| compound | symmetry | case | method | remark | mean atomic volume [Å³ per atom] | experimental value |
|---|---|---|---|---|---|---|
| L12 PtPd3 | Pm-3m | - | r2SCAN meta-GGA | - | 15.0 | - |
| CoAl4 | I4/mmm | - | PET-OMAD-S (machine-learned potential) | - | 14.2 | - |
| OsRuFe2P8 | C2/m | +2% axial strain in the [001] direction | SevenNet-0+D3(BJ) (machine-learned potential) | - | 13.3 | - |
| Nb2WC2 | R3m | - | r2SCAN+SOC | - | 12.4 | - |
| YLuGe2O7 | C2 | - | MACE-MPA-0 (machine-learned potential) | - | 14.1 | - |
| In2Si2O7 | C2/m | - | PET-MAD-S 1.6 (machine-learned potential) | - | 12.0 | volume = 11.89 Å³/atom (300 K, diffraction) |
| CaCuBN | P4/nmm | - | DFT-LDA | - | 11.6 | - |
| ZrTaWMo | Pm | - | r2SCAN meta-GGA | - | 17.6 | - |
| Cs2HgSiSe4 | I-4 | - | DFT-LDA | - | 31.2 | - |
| SiC | Cmmm | P = 2 GPa | GFN1-xTB (tight binding) | - | 15.1 | SiC (51-layer polytype, R3m) at ambient pressure: volume = 10.34 Å³/atom (diffraction) |
| Ga4P3As | P3m1 | biaxially strained by -1% in the (11-20) plane | SCAN+rVV10 | - | 20.4 | - |
| YVS4 | P-1 | - | PET-OMat-S+D3(BJ) (machine-learned potential) | - | 23.2 | - |
| gamma-N | - | - | r2SCAN+D3(BJ) | doubtful: two programs disagree under rVV10 | 21.1 | - |
| CsCuO | Cmcm | - | MACE-MPA-0 (machine-learned potential) | - | 26.4 | volume = 25.60 Å³/atom (diffraction) |
| Li2Ag2TiS4 | I-42m | - | PET-OMAD-S+D3(BJ) (machine-learned potential) | - | 18.7 | - |
| Nb3N | P-6m2 | - | DFT (PBEsol) | - | 14.6 | - |
| ScSb3SeTe5 | Pm | - | rVV10 | - | 32.6 | - |
| Ba2Co3IrAs4 | C222 | - | PET-OMat-S (machine-learned potential) | - | 20.5 | - |
| LaC | I4/mmm | - | r2SCAN meta-GGA | - | 20.3 | - |
| delafossite PtCoO2 | - | biaxially strained by +1.5% in the (10-10) plane | HSE06 hybrid DFT | - | 10.3 | - |
| TaNb5S6 | P-31m | biaxially strained by +1% in the (0001) plane | HSE06 hybrid DFT | - | 15.4 | - |
| alpha-Ti | - | +1% axial strain in the [11-20] direction | AM05 | - | 16.7 | unstrained Ti (P63/mmc): volume = 17.66 Å³/atom (diffraction) |
| MoWAl4 | Cmmm | - | r2SCAN+SOC | - | 15.2 | - |
| Zn3BiI3 | Pm | - | r2SCAN meta-GGA | - | 35.7 | - |